Relaxed structures from a DFT study of interstitial Au in LaAlO3 (R-3c)

They can include metastable forms and reference structures, such as a clean host or a free molecule. Learned potentials proposed many of the starting structures, and made any amorphous part.

A periodic cell (Al16AuLa16O48, atomic moments summing to 0.8 μB), relaxed in r2SCAN with forces of up to 0.12 eV/Å left:
81
Lattice="-5.3688 3.0997 8.7405 -5.3688 -3.0997 -8.7405 0 -6.1993 8.7405" pbc="T T T"
La -5.38 -3.032 -5.393
O -5.307 -4.528 -3.344
O -6.732 -2.253 -3.211
O -4.061 -2.12 -3.237
Al -5.366 -3.039 -2.137
La -2.56 -1.248 -1.466
O -4.041 -3.975 -1.221
La -5.366 -6.119 -1.088
O -6.736 -3.93 -1.105
La -8.055 -1.493 -1.097
O -5.5 -1.547 -0.996
Al -5.396 -9.241 0.019
Al -5.345 0.013 0.036
Au -3.229 -2.642 0.585
O -5.279 -7.636 0.993
O -6.777 -5.389 1.124
O -4.046 -5.327 1.138
O -8.067 -3.01 1.054
O -9.425 -0.734 1.102
La -5.738 -3.142 1.225
O -6.741 -0.664 1.194
O -4.029 -0.545 1.277
O -1.348 -0.521 1.278
O -1.863 -3.899 1.441
Al -5.372 -6.17 2.18
Al -8.113 -1.478 2.237
Al -2.674 -1.29 2.408
O -6.708 -7.033 3.232
O -9.433 -2.377 3.228
O -4.046 -6.91 3.284
La -8.144 -4.621 3.314
O -5.493 -4.634 3.339
O -6.769 -2.278 3.31
O -4.045 -2.328 3.263
La -5.39 0.053 3.291
La -2.774 -4.597 3.361
O -1.38 -2.15 3.374
O -8.198 -0.006 3.352
O -2.812 0.075 3.505
Al -2.701 -7.711 4.292
Al -8.069 -7.668 4.424
Al -5.392 -3.028 4.4
Al -0.056 -3.032 4.362
O -2.561 -6.069 5.344
O -7.942 -6.087 5.402
O -9.439 -3.884 5.414
O -5.271 -1.434 5.391
O -6.739 0.796 5.442
La -5.419 -6.149 5.463
O -4.048 -3.834 5.466
O -6.726 -3.731 5.544
O -1.371 -3.685 5.544
La -8.095 -1.524 5.52
La -2.69 -1.471 5.521
O -4.066 1 5.6
Al -8.074 -4.631 6.555
Al -2.687 -4.531 6.55
Al -5.39 0.018 6.578
O -9.414 -5.561 7.55
O -4.029 -5.484 7.532
O -1.345 -5.343 7.63
O -8.277 -3.193 7.631
La -5.351 -3.138 7.642
O -6.696 -0.974 7.558
O -4.021 -0.706 7.645
O -6.712 -5.383 7.68
O -2.802 -3.098 7.724
O -5.54 1.528 7.758
Al -7.929 -1.812 8.742
Al -2.753 -1.536 8.736
O -6.688 -2.891 9.55
La -8.099 -4.701 9.818
O -5.117 -4.646 9.817
La -5.258 0.109 9.825
La -2.7 -4.593 9.858
O -4.076 -2.175 9.902
Al -5.401 -3.118 10.883
O -6.711 -3.984 11.933
O -4.027 -3.767 12.067
O -5.521 -1.574 12.067
La -5.334 -3.01 14.142

A periodic cell (Al16AuLa16O48, atomic moments summing to 0.9 μB), relaxed in r2SCAN with forces of up to 0.12 eV/Å left:
81
Lattice="-5.3688 3.0997 8.7405 -5.3688 -3.0997 -8.7405 0 -6.1993 8.7405" pbc="T T T"
La -5.412 -3.076 -5.405
O -5.189 -4.563 -3.367
O -6.63 -2.262 -3.406
O -4.057 -2.084 -3.295
Al -5.079 -3.076 -2.184
Au -7.378 -3.635 -1.598
O -3.523 -3.61 -1.377
La -5.41 -6.35 -1.102
La -2.663 -1.484 -1.107
O -5.463 -1.581 -1.048
La -8.201 -1.211 -0.962
O -5.603 -4.186 -0.745
Al -2.684 -4.612 -0.043
Al -5.396 -0.012 -0.005
Al -0.092 0.016 0.052
O -5.343 -7.69 1.042
O -2.59 -3.044 1.007
O -4.081 -5.28 1.142
O -8.061 -3.082 1.078
O -4.09 -0.789 1.098
O -9.464 -0.747 1.124
O -6.88 -5.478 1.189
La -5.461 -3.048 1.175
O -6.786 -0.676 1.155
O -1.409 -0.646 1.168
Al -2.727 -1.554 2.107
Al -5.455 -6.184 2.177
Al -8.127 -1.566 2.215
O -6.786 -7.088 3.211
O -4.04 -6.932 3.228
La -2.744 -4.724 3.217
O -9.449 -2.467 3.205
O -4.078 -2.496 3.158
La -8.125 -4.684 3.336
O -6.758 -2.328 3.281
O -1.375 -2.312 3.258
O -2.88 -0.073 3.319
La -5.439 0.02 3.277
O -5.547 -4.719 3.359
O -8.185 -0.059 3.359
Al -2.711 -7.739 4.369
Al -5.473 -3.156 4.365
Al -0.027 -3.09 4.393
Al -2.734 1.517 4.418
La -2.885 -1.808 5.089
O -5.319 -1.517 5.345
O -2.576 -6.115 5.365
O -4.098 -3.913 5.445
O -8.018 -6.15 5.451
La -5.436 -6.243 5.468
O -9.452 -3.914 5.459
O -6.771 -3.774 5.54
La -8.011 -1.546 5.456
O -6.746 0.756 5.495
O -1.408 -3.716 5.574
O -4.092 0.887 5.561
Al -2.748 -4.655 6.575
Al -8.1 -4.597 6.551
Al -5.368 -0.027 6.591
O -4.081 -5.558 7.548
O -9.48 -5.457 7.61
O -6.588 -0.996 7.631
O -6.776 -5.385 7.68
O -1.393 -5.421 7.658
O -8.208 -3.132 7.717
La -5.426 -3.116 7.674
O -5.48 1.52 7.75
O -2.906 -3.222 7.835
O -4.227 -0.889 7.832
Al -2.905 -1.689 8.964
O -5.316 -4.622 9.788
La -5.425 -0.008 9.846
La -2.75 -4.673 9.904
La -8.123 -4.585 9.869
O -6.804 -2.378 9.882
O -4.155 -2.251 10.062
Al -5.447 -3.127 10.98
O -6.753 -4.027 11.957
O -4.1 -3.893 12.086
O -5.584 -1.628 12.156
La -5.419 -3.127 14.199
